DFT results

Crystal; Space group; System; Functional; Mean atomic volume [A^3/atom]; measured
Li8PbO6 (octalithium plumbate); R-3; uniaxially strained by +1.6% along [0001]; WC; 9.6; unstrained Li8PbO6 (R-3): volume = 9.24 Å³/atom (diffraction)